DFT results

ScSi2TaO8 (I-4m2), under uniaxial strain of +2% in the [001] direction, other dimensions fixed by DFT (PBE) → CBM effective mass 1.77 m₀
BiTeCl (P6_3mc) by PET-OMAD-S+D3(BJ) (machine-learned potential) → average volume per atom 30.2 Å3/atom
Ni4AgCuIn2 (Pm) by DFT (PBEsol) → average volume per atom 13.5 Å3/atom
SnGeN2 (Ima2), -1.5% biaxial strain parallel to (010) by DFT (PBE) → calculated E_gap 0.75 eV
Ba4ZrTiSn2O12 (I4/mmm), (100) plane strained biaxially by +2%, remaining dimensions unchanged by DFT (PBEsol) (remark: doubtful) → hole conductivity effective mass (directional harmonic mean) 1.294 m₀, strain-induced change in total energy 12.13 meV per atom
InBNP (P3m1) by revTPSS (remark: doubtful: it includes the strain energy of another functional's geometry) → formation energy from the elements 0.28 eV per atom
PtTl4 (Im-3m) by LAK → average volume per atom 34.8 Å3/atom
AgBiSe2 (P4/mmm) by DFT (PBE) → N(E) within ~0.2 eV of EF 0.260 states/eV per atom
Mn2SSe (C2/m), +1.6% strain applied along the [001] axis by DFT (PBEsol) (remark: doubtful: the gap is so narrow that the bands may be inverted) → hole conductivity effective mass (directional harmonic mean) 0.195 m₀
defect chalcopyrite CdIn2Te4, under uniaxial strain of +1.6% in the [001] direction, other dimensions fixed by DFT (PBEsol) (remark: doubtful) → mean electronic dielectric constant ε∞ 10.28, mean long-wavelength refractive index 3.206
Sc2InAlN4 (P2/m), -3% biaxial strain parallel to (010) by PET-OMAD-S (machine-learned potential) → strain-induced change in total energy 28.12 meV per atom, average in-plane normal stress (+ tensile, − compressive) -14.53 GPa
LaLuO3 (P3m1), -1.6% strain applied along the [0001] axis by DFT (PBE) → lowest optical phonon frequency at Γ (imaginary shown as negative) 96.24 cm-1, mean electronic dielectric constant ε∞ 4.521
GaN (P63/mmc), started as P63/mmc by DFT-LDA → energy relative to wurtzite 250.1 meV per atom
PbSnAs2, freestanding sheet by hybrid DFT (HSE06) (remark: doubtful) → ionization energy 4.58 eV
GaB4As5 (Cm) by DFT (PBEsol) → average volume per atom 15.2 Å3/atom
TiTaSiGe (Pmmm), +2% biaxial strain parallel to (001) by DFT (PBEsol) → average volume per atom 15.7 Å3/atom
TiNiGeSi (Pmn2_1) by DFT (PBEsol) → crystallographic density Dx 6.407 g/cc, average nearest-neighbor distance 2.409 Å, a-axis lattice constant 3.838 Å, b-axis lattice constant 5.561 Å, c lattice constant 5.033 Å, mean distance between the titanium site and the 10 closest atoms 2.726 Å
LaScAl2O6 (P4/mmm) by MACE-MPA-0 (machine-learned potential) (remark: without LO-TO splitting) → top zone-centre optical mode 852 cm-1
Ca2MoFeSi2 (P-4m2), at a pressure of 3 GPa by DFT (PBEsol) → N(E) within ~0.2 eV of EF 0.677 states/eV per atom, spin polarization ratio near the Fermi energy 28.01 %, maximum local spin moment 2.058 μB
MgCd2O3 (P-3m1), -1% biaxial strain parallel to (0001) by DFT (PBE) → lowest optical phonon frequency at Γ (imaginary shown as negative) 88.51 cm-1
Ru7Ir3 (P-6m2) by SevenNet-0 (machine-learned potential) → B0 298 GPa
NiTa2O6 (P-1), +1% biaxial strain parallel to (001) by DFT (PBEsol) → average volume per atom 12.3 Å3/atom; vs experiment: unstrained NiTa2O6 (P42/mnm): volume = 11.33 Å³/atom (diffraction)
SnGe3Te4 (C2/m) by PET-MAD-S 1.6 (machine-learned potential) → formation energy from the elements -0.07 eV per atom
Cs3Cr5O9 (P31m) by PBE+U → maximum local spin moment 3.110 μB